Ba2ScTaO6 in Pmm2, -3% uniaxial strain along [100]
functional: PBEsol
remark: doubtful
m_h* (harmonic average over directions): 1.635 m_e

ordered PdPtGe0.5Si0.5 in P-6m2
functional: PET-OMat-S (machine-learned potential)
remark: without LO-TO splitting
highest-frequency Γ mode without LO–TO splitting: 265 cm-1

Co2Ni2Ru in R-3m
functional: PBEsol
remark: not the ground state
D(E) averaged from about 0.2 eV below to about 0.2 eV above E_F: 1.426 states/eV per atom
electron spin polarization in an energy window around E_F: -43.11 %
largest local spin magnetic moment μ_spin: 1.398 μB

orthorhombic platinum monogermanide
functional: PBE
D(E) averaged from about 0.4 eV below to about 0.4 eV above E_F: 0.266 states/eV per atom

manganese(II) selenide in R-3m
functional: HSE06
largest local spin magnetic moment μ_spin: 4.454 μB

ordered Cd0.25Zn0.75Se in P-43m
functional: PBEsol
Hill-averaged shear modulus G_H: 24.20 GPa
isotropic Young's modulus in the Voigt–Reuss–Hill (VRH) scheme: 64.17 GPa
C11: 81.40 GPa
C12: 51.37 GPa
C44: 33.33 GPa

CoNiGeSi in Pmm2, -3% biaxial strain in the (100) plane
functional: LAK
remark: doubtful: the average over energy may be far from the value at the Fermi level itself, and can even change the other way
D(E) averaged from about 0.2 eV below to about 0.2 eV above E_F: 0.536 states/eV per atom

ordered Sn0.5Ge0.5 in R3m
functional: PBE
cell volume per atom: 30.8 Å³/atom

B2 nickel monoaluminide, P = 2.5 GPa
functional: r²SCAN
lattice parameter a: 2.849 Å
mass density: 6.155 g/cm³
avg. NN distance r_NN: 2.467 Å
minimum first-shell distance around Ni: 2.467 Å
maximum first-shell bond length around nickel: 2.467 Å
ΔV/V_0: -1.363 %
lab value: NiAl (CsCl type, Pm-3m) at ambient pressure: a = 2.88 Å (298 K); NiAl (Pm-3m) at ambient pressure: density 5.86 g/cm³

Co3TaZr2 in Cm
functional: PBEsol
cell volume per atom: 15.3 Å³/atom

CuH2NaO2 in C2
functional: WC
remark: doubtful
D(E) averaged from about 0.2 eV below to about 0.2 eV above E_F: 0.074 states/eV per atom

Mg2CdZn5O8 in Cm, +0.5% biaxial strain in the (001) plane
functional: r²SCAN
maximum first-shell bond length around oxygen: 2.204 Å
strain along the (001) plane normal: -0.578 %

ordered Hf0.5Zr0.5N in Pmmn, +1% isotropic strain within the (001) plane
functional: r²SCAN
remark: doubtful
D(E) averaged from about 0.2 eV below to about 0.2 eV above E_F: 0.266 states/eV per atom

BaNbAsO6 in P312
functional: PBE
bulk modulus B: 93 GPa

cubic perovskite BTO, +1% isotropic strain within the (001) plane
functional: PET-OMat-S (machine-learned potential)
remark: without LO-TO splitting
highest-frequency Γ mode without LO–TO splitting: 452 cm-1
lab value: unstrained BaTiO3 (P4mm): highest zone-centre phonon 519 cm⁻¹ (polycrystal, Raman)

MoCoNiSi6 in P3m1, at 4.5 GPa
functional: PBEsol
lattice parameter a: 3.650 Å
cell parameter along the c axis: 10.38 Å
mass density: 5.296 g/cm³
avg. NN distance r_NN: 2.287 Å
average Mo-site bond length (8 nearest neighbors): 2.557 Å

rhombohedral antimony, +1% isotropic strain within the (0001) plane
functional: PBEsol
cell volume per atom: 30.2 Å³/atom
lab value: unstrained Sb (R-3m): volume 29.96 Å³/atom (4 K, diffraction)

thallium gallium telluride in I4/mcm
functional: LDA
cell volume per atom: 28.9 Å³/atom
lab value: volume 30.48 Å³/atom (diffraction)

N2NbRu2 in R3m
functional: PET-OMAD-S (machine-learned potential)
remark: doubtful: the cell's symmetry or starting geometry may have kept it from a lower structure
cell volume per atom: 11.4 Å³/atom

ordered SnS0.75Se0.75Te0.5 in P3m1
functional: PBE+D3(BJ)
D(E) averaged from about 0.4 eV below to about 0.4 eV above E_F: 0.459 states/eV per atom

GaAl2PAs2 in P3m1
functional: PBEsol+D3
m_h* (harmonic average over directions): 0.197 m_e

N2NbTi in P-6m2
functional: PET-OMAD-S (machine-learned potential)
E_f: -1.63 eV/atom

NiRuSi2 in P21, +1.6% [001] uniaxial strain
functional: PBEsol
cell volume per atom: 12.0 Å³/atom

ordered Sr0.5Ca0.5ZrO3 in P4/mmm
functional: rigid-ion Morse (force field)
remark: without LO-TO splitting
highest-frequency Γ mode without LO–TO splitting: 950 cm-1

L12 AlCu3
functional: SevenNet-0 (machine-learned potential)
E_f: -0.19 eV/atom
lab value: AlCu3 (phase not stated): formation enthalpy -16.8 kcal/mol (298 K)

NbY in Cm, -3% [100] uniaxial strain
functional: LDA
D(E) averaged from about 0.2 eV below to about 0.2 eV above E_F: 1.255 states/eV per atom

NbO4V in I-4m2, spin-unpolarized
functional: PBE
D(E) averaged from about 0.4 eV below to about 0.4 eV above E_F: 0.462 states/eV per atom

ordered Zr0.25Ti0.75Se2 in Cmmm
functional: PBE
mass density: 4.999 g/cm³
avg. NN distance r_NN: 2.518 Å
lattice parameter a: 8.897 Å
b: 8.914 Å
cell parameter along the c axis: 7.259 Å
average Se-site bond length (3 nearest neighbors): 2.586 Å

LiZrNbAg in Pmm2, +2% biaxial strain in the (100) plane
functional: PBE
remark: doubtful
energy relative to the unstrained structure: 6.317 meV/atom

CaO2Zn in P-4m2, +1.5% biaxial strain parallel to (001), zero out-of-plane strain
functional: PBEsol
energy relative to the unstrained structure: 6.168 meV/atom
average in-plane stress (tensile positive): 4.940 GPa

B2 AuMn, +3% isotropic strain within the (111) plane
functional: r²SCAN
magnetization M: 0.00 Bohr magnetons per atom

Cd4CoSe5 in R3m, P = 2 GPa
functional: PBEsol
cell volume per atom: 25.4 Å³/atom